Computed values

## AgAu2AsTe4 (space group I-42m)
PET-MAD-S 1.6 (machine-learned potential) results
volume: 31 Å³/atom

## Ge3 Pt5 Ti1 (space group Amm2)
PBEsol results
volume: 16 Å³/atom

## ZrNbSn2Se8 (space group Pm)
rev-vdW-DF2 results
volume: 26 Å³/atom

## ordered Y2Hf0.5Zr1.5O7 (space group R-3m), biaxially strained by +3% in the (0001) plane
PET-OMat-S (machine-learned potential) results
volume: 14 Å³/atom

## Al5 Cu1 Fe1 La1 (space group Imm2)
HSE06 results
volume: 17 Å³/atom

## Bi1 In1 S2 (space group R-3m)
r2SCAN results
volume: 26 Å³/atom

## Au5 Ba1 (space group P6/mmm)
r2SCAN results
volume: 23 Å³/atom
experiment: volume 21.23 Å³/atom (diffraction)

## Ba2 S6 Sn1 W1 (space group Pmn21)
PBEsol results
volume: 25 Å³/atom

## Sn4Zn4Se7Te (space group P3m1)
PBEsol results
volume: 29 Å³/atom

## Au1 V2 (space group C2/m), biaxially strained by -0.5% in the (100) plane
HSE06 results
volume: 14 Å³/atom

## A15 Cr3Pt (space group Pm-3n)
MACE-MPA-0 (machine-learned potential) results
volume: 13 Å³/atom
experiment: volume 13.08 Å³/atom (diffraction)

## Ba2 Bi1 F1 O3 (space group P4/nmm)
HSE06 results
volume: 20 Å³/atom